CsCl-type InPd, under 10 GPa pressure by DFT (PBEsol) -> N(E) within ~0.2 eV of E_F 0.313 states/eV per atom, average Fermi velocity 11.28 10⁵ m/s, melting point 1827 K; vs lab value: InPd (CsCl type, Pm-3m) at ambient pressure: melting point 1285 °C
β-AlLi, -1% equibiaxial strain in (111) by DFT (PBE) -> N(E) within ~0.2 eV of E_F 0.175 states/eV per atom, average Fermi velocity 5.492 10⁵ m/s, strain energy E_s 1.306 meV per atom, average of the two in-plane principal stresses (tension taken as positive) -1.367 GPa
Co3VGeSi3 [R3, rhombohedral] by DFT (PBE) -> N(E) within ~0.2 eV of E_F 0.961 states/eV per atom
zirconium molybdenum nitride (ZrMoN2) [P-3m1, trigonal], +2% uniaxial strain parallel to [0001] by DFT (PBE) -> N(E) within ~0.2 eV of E_F 0.291 states/eV per atom
strontium iron tungsten oxide (Sr2FeWO6) [Fm-3m, cubic] by DFT (PBE) -> N(E) within ~0.2 eV of E_F 0.189 states/eV per atom, spin polarization P close to the Fermi level -100 %, largest atomic spin magnetic moment 3.714 Bohr magnetons; vs lab value: Sr2FeWO6 (P21/c): ordered moment 3.86 μB (for Fe, 10 K, neutron powder diffraction)
Ti2CS2 [I4/mmm, tetragonal], (001) plane strained biaxially by +1%, remaining dimensions unchanged by LDA (VWN) (remark: doubtful) -> N(E) within ~0.2 eV of E_F 0.297 states/eV per atom
Ni2Co2As3P [Pmm2, orthorhombic], under 20 GPa pressure by DFT (PBE) -> N(E) within ~0.2 eV of E_F 0.539 states/eV per atom
barium nitride (Ba2N) [R-3m, rhombohedral] by TPSS -> N(E) within ~0.2 eV of E_F 0.634 states/eV per atom, average Fermi velocity 2.796 10⁵ m/s
Al3B5C [Amm2, orthorhombic] by RPBE -> N(E) within ~0.2 eV of E_F 0.171 states/eV per atom
zinc-blende NiO by AM05 -> N(E) within ~0.2 eV of E_F 0.899 states/eV per atom, average Fermi velocity 2.679 10⁵ m/s, spin polarization P close to the Fermi level -44.57 %, largest atomic spin magnetic moment 1.343 Bohr magnetons; vs lab value: NiO (Fm-3m): ordered moment 1.77 μB (for Ni)
In-Ga-Bi compound InGa4Bi5 [R3m, rhombohedral] by DFT (PBE) -> N(E) within ~0.2 eV of E_F 0.132 states/eV per atom
KLaSn2Se6 [P4/mmm] by DFT (PBEsol) -> N(E) within ~0.2 eV of E_F 0.298 states/eV per atom